According to GLLB-SC, Sc2Ge2Te5 (P-3m1) has a calculated energy gap of 1.15 eV.
At the r²SCAN level, titanium orthosilicate (TiSiO4) (F-43m) shows a calculated energy gap of 4.50 eV.
In experiments on unstrained AlAs (zincblende, F-43m), the band gap is 2.15 eV (300 K, indirect). According to HSE06@PBE, zinc-blende aluminum arsenide (F-43m) (+4.5% strain along [001], no Poisson relaxation) (remark: doubtful: the step to a band edge, which was taken from another method's bands, may not hold here) has a calculated energy gap of 2.06 eV.
At the HSE06@PBE level, SnGe5Se6 (Pm) (remark: doubtful: the step to a band edge, which was taken from another method's bands, may not hold here) shows a calculated energy gap of 0.42 eV.
According to r2SCANh, Hg2SSe (P3m1) ((0001) plane strained biaxially by -2%) (remark: doubtful: the k-mesh, or the interpolation on it, may be too coarse) has a calculated energy gap of 0.25 eV.
According to r2SCAN+rVV10, LaPbAlNbO6 (F-43m) ((001) plane strained biaxially by -4.5%, remaining dimensions unchanged) has a calculated energy gap of 0.00 eV.
At the GW (G₀W₀@LDA) level, CdZnBr2I2 (Pmm2) shows a calculated energy gap of 3.41 eV.
According to GW (G₀W₀@PBE), GaAlN2 (P3m1) has a calculated energy gap of 4.31 eV.
According to PBEsol, Y2ScAlN4 (P2/m) has a calculated energy gap of 0.15 eV.
In the lab, GaP0.5As0.5 (alloy, F-43m) shows a band gap of 2.05 eV. At the rev-vdW-DF2 level, Ga2PAs (Ima2) shows a calculated energy gap of 0.91 eV.
According to LDA (VWN), MnZn4 (Im-3m) (+2% axial strain in the [001] direction) (remark: not the ground state) has a calculated energy gap of 0.00 eV.
According to PBE, GeSi5N8 (Pm) ((010) plane strained biaxially by +2.4%) has a calculated energy gap of 3.80 eV.
When Mo0.5W0.5Se2 (monolayer, P63/mmc) is measured, the optical gap is 1.57 eV (monolayer, 300 K, photoluminescence). According to GW (G₀W₀@PBE), WMoSe4 (P-6m2) ((0001) plane strained biaxially by +2.4%) (remark: doubtful) has a calculated energy gap of 1.87 eV.
At the LDA level, In2GaAlSb4 (Pm) shows a calculated energy gap of 0.00 eV.
According to PBE0@PBE, BiTaF8 (Cmmm) has a calculated energy gap of 5.75 eV.
According to HSE06, KLaGeO4 (P4/nmm) has a calculated energy gap of 3.19 eV.
At the PBEsol level, PbTi2SiO8 (P3m1) (pressurized to 3 GPa) shows a calculated energy gap of 1.94 eV.
According to PBE+D3, Ga4Al3As6P (I-4m2) has a calculated energy gap of 0.92 eV.
According to GW (G₀W₀@PBE), Zn2SSe (P-4m2) has a calculated energy gap of 2.65 eV.
At the GW (G₀W₀@PBE) level, SnPtS3Se (P3m1) (remark: doubtful: the step to a band edge, which was taken from another method's bands, may not hold here) shows a calculated energy gap of 1.07 eV.
According to HSE06@PBE, MgCdZn8Se10 (P3m1) has a calculated energy gap of 1.90 eV.
At the r²SCAN level, cubic tetranickel nitride ((110) plane strained biaxially by +0.5%) shows a calculated energy gap of 0.00 eV.
According to HSE06@PBE, NaBeAs (P6_3/mmc) (P63/mmc starting geometry) has a calculated energy gap of 2.04 eV.
Experimentally, GaAlO3 (alloy, R-3c) has a band gap of 6.45 eV (film, XPS energy-loss onset). According to HSE06@PBE, GaAlO3 (Cm) ((001) plane strained biaxially by +2%) has a calculated energy gap of 4.83 eV.
According to PBE, Cs2NaAuCl6 (I4/mmm) (at 3 GPa) has a calculated energy gap of 0.72 eV.
In the lab, InGaO3 (β-Ga2O3 type, C2/m) shows a band gap of 3.3 eV (approximate). At the LDA level, InGaO3 (R3c) shows a calculated energy gap of 1.38 eV.
At the LDA level, CdGeO2I2 (Pmm2) shows a calculated energy gap of 0.00 eV.
At the PBEsol level, Ca2In3As3 (P4mm) shows a calculated energy gap of 0.00 eV.
According to PBE, a sheet of TiSn2S4Se2 has a calculated energy gap of 0.27 eV.
According to r²SCAN, CsCl-type PdLi (Pm-3m) has a calculated energy gap of 0.00 eV.
At the LDA level, Zr2TaNbN4 (Pmm2) ((001) plane strained biaxially by +1%) shows a calculated energy gap of 0.00 eV.
According to HSE06, a sheet of tin dioxide (SnO2) has a calculated energy gap of 4.38 eV.